Calculated properties

a (0 1 0)-oriented ordered PbS0.75Se0.25 surface (P2_1/m) (4.2 Å thick layer) was studied in HISS+SOC, where its computed band gap equals 2.19 eV. Within r²SCAN+SOC, the Se_P defect (next to 1 B) in GaBPSb (Cm) (substituted fraction x = 1/6) is found to have a density of states within about 0.4 eV of the Fermi level of 0.170 states/eV per atom. In the lab, NiCr2O4 (Fddd) shows an ordered moment of 1.83 μB (for Ni, 2 K, neutron powder diffraction). Within r²SCAN, NiCr2O4 (I41/amd) is found to have a density of states within about 0.4 eV of the Fermi level of 0.638 states/eV per atom, a spin polarisation near the Fermi level of -18.37 % and a largest spin moment on one atom of 2.874 μB. The (10-10) surface of Ca3MnGa3Ge2 (P-62m) (18.1 Å film) was studied in HISS (remark: doubtful: it includes the strain energy of another functional's geometry), where its surface energy equals 0.97 J/m2. The Cd_Zn⁰ defect in beryllium cadmium zinc telluride (BeCdZnTe3) (P3m1) (24-atom supercell, referenced to the pure elements) was studied in r²SCAN, where its formation energy equals 0.17 eV. The Ta_Ca defect in davemaoite (monocalcium silicate) (Pm-3m) (substituted fraction x = 1/8) was studied in r²SCAN+D3(BJ), where its computed widest gap near the Fermi level equals 3.746 eV and its computed gap between filled and empty levels equals 0.000 eV. A slab cut parallel to the (100) plane of Sr-Au-Bi compound SrAuBi2 (approximately 7 Å thick, indexed in the ordered unit cell, with Ca on the outermost Sr sites) was studied in r²SCAN, where its work function equals 3.75 eV. Within GGA-PBEsol, the (10-10) surface of MoIr3 (P63/mmc) (9.5 Å film) is found to have a work function of 5.01 eV. The (010) surface of CdBiS2Cl (C2/m) (7.9 Å film) was studied in GGA-PBEsol, where its ionization potential equals 6.16 eV. the La-Pt-Cu-In compound La3Pt2CuIn3 (P-62m) was studied in HSE12s, where its computed band gap equals 0.00 eV. Within LDA, the (11-20) facet of lithium strontium arsenide (Li4SrAs2) (R-3m) (4.4 Å thick layer) is found to have an electron affinity of 2.56 eV. A neutral B interstitial in TaNiP (Pnma) (24-atom cell) was studied in SOGGA, where its density of states within about 0.4 eV of the Fermi level equals 0.381 states/eV per atom.